Computed values

- CaMnRuP2 (F222): PBEsol average DOS within approximately ±0.4 eV of the Fermi level 0.672 states/eV per atom, spin polarisation of the electronic states near the Fermi level -30.63 %, maximum site-projected spin moment 0.803 μ_B
- Hf2ZrTiSe8 (P2), sheet, 1 layer: rev-vdW-DF2 electron affinity 5.41 eV
- Sc5ZrRh4(110) (P4/mmm), 4.5 Å thick film: r2SCAN+SOC average DOS within approximately ±0.2 eV of the Fermi level 0.517 states/eV per atom
- chalcopyrite silver gallium diselenide, Hg at the Ag position, 10% Hg-doped: r²SCAN a-axis lattice constant 6.049 Å, lattice constant c 11.02 Å, doped-site bond distance d_avg, averaged over the 4 nearest neighbours 2.770 Å, relative change in volume per atom 1.341 %
- gamma-gallium monoselenide (R3m): HSE06+D3 computed maximum gap around the Fermi energy 1.937 eV, computed electronic gap between occupied and empty levels 1.937 eV; vs experiment: band gap = 2.1 eV (Photoluminescence)
- nickel(IV) oxide (P6_3mc), atomically thin sheet, 2 monolayers: rVV10 cleavage energy 0.46 J m⁻²
- ordered In0.6Al0.4As0.2Sb0.8(100) (I-4m2), 8.9 Å thick film: WC electron affinity 3.91 eV
- Sr2CaNAs (Imma), C at the As position, 1-in-6 replacement: PBEsol energy of substitution 5.86 eV
- post-perovskite calcium iridate: r²SCAN average DOS within approximately ±0.4 eV of the Fermi level 0.521 states/eV per atom
- zinc tetracyanidoborate, neutral vacancy on the C sublattice (site 1 of 2) in a sheet, supercell of 19 atoms: PBEsol (remark: doubtful) ionization energy 9.14 eV
- Mo2RhPt (Pmm2): HSE06 average DOS within approximately ±0.4 eV of the Fermi level 0.465 states/eV per atom
- Fe3PtNi2, (110) film, about 7 Å thick (on the ordered crystal's own axes), with Ru for the outermost Fe: HSE06 net magnetic moment μ 1.65 Bohr magnetons per atom